compound  case  expt.  theory  atomic volume [Å^3/atom]
C15 NaAu₂  ε_biax = -1.5% in the (001) plane  unstrained NaAu2 (Fd-3m): volume 20.16 Å³/atom (diffraction)  r2SCAN  19.9